We ran DFT (LDA) on GeSe2 (Fdd2, #43) and found that its volume per atom is 27 Å^3/atom.
When MgGeTi2O6 (R3, #146) is calculated with DFT (r2SCAN), the volume per atom is 11 Å^3/atom.
We ran DFT-PBE on In2Y3N5 (Immm, #71) and found that its volume per atom is 14 Å^3/atom.
We ran DFT-PBEsol on In3Ni2 (P-3m1, #164) and found that its volume per atom is 17 Å^3/atom. When it is measured, the volume is 17.65 Å³/atom (diffraction).
We ran SevenNet-0 (machine-learned potential) on PtNiCuAl2 (P3m1) and found that its volume per atom is 15 Å^3/atom.
When GaInNAs (P3m1, #156) is calculated with DFT-PBE, the volume per atom is 20 Å^3/atom.
We ran PET-OMAD-S (machine-learned potential) on ordered PdTe1.25Se0.75 (P3m1, #156) and found that its volume per atom is 22 Å^3/atom.
We ran PET-OMat-S (machine-learned potential) on KPb2 (Fd-3m) and found that its volume per atom is 37 Å^3/atom. Experiment gives KPb2 (P63/mmc) a volume of 34.44 Å³/atom (diffraction).
When AlTi3N4 (P3m1, #156) is calculated with DFT-PBEsol, the volume per atom is 12 Å^3/atom.
We ran DFT-PBEsol on B2 FeV and found that its volume per atom is 11 Å^3/atom. Experimentally, it has a volume of 12.32 Å³/atom (diffraction).
When YPtSb (F-43m) is calculated with PET-MAD-S 1.6 (machine-learned potential), the volume per atom is 24 Å^3/atom. Measurements on it find a volume of 23.05 Å³/atom (diffraction).
We ran PBE+D3(BJ) on GaCuIBr3 (Cm, #8) and found that its volume per atom is 27 Å^3/atom.